Calculated properties

r²SCAN+rVV10 gives La₄C₂Br₅ in Immm, orthorhombic a formation energy from the elements of -1.70 eV atom⁻¹.

r²SCAN+rVV10 gives Li3OI in P63/mmc a formation energy from the elements of -1.66 eV atom⁻¹.

r²SCAN+rVV10 gives LaPdBi in P-4m2, tetragonal a formation energy from the elements of -1.05 eV atom⁻¹.

r²SCAN+rVV10 gives KScTe₂ in R-3m, rhombohedral a formation energy from the elements of -1.49 eV atom⁻¹.

r2SCAN predicts that Fe2BeSi in Fm-3m (no spin) has a formation energy from the elements of -0.13 eV atom⁻¹.

r²SCAN+rVV10 gives Tl₂Cu₂SiS₄ in Ibam, orthorhombic a formation energy from the elements of -0.55 eV atom⁻¹.

Experiment gives IrGa (Pm-3m) a formation enthalpy of -86.6 kJ/mol (298 K, direct synthesis calorimetry). r2SCAN predicts that CsCl-type IrGa in Pm-3m has a formation energy from the elements of -0.43 eV atom⁻¹.

r²SCAN+rVV10 predicts that NaZr₂Pt₃ in Cmcm, orthorhombic (ISPIN = 1) has a formation energy from the elements of -0.83 eV atom⁻¹.

PBE gives Th₂ZrNi₄ in Immm, orthorhombic a formation energy from the elements of -0.36 eV atom⁻¹.

r²SCAN+rVV10 gives CrZrO₅ in P4/n, tetragonal a formation energy from the elements of -2.54 eV atom⁻¹.

r2SCAN predicts that YNi₄Ge₂ in P4₂/mnm, tetragonal has a formation energy from the elements of -0.51 eV atom⁻¹.

r2SCAN gives Sc₂Ni₂Sn in P4/mbm, tetragonal a formation energy from the elements of -0.59 eV atom⁻¹.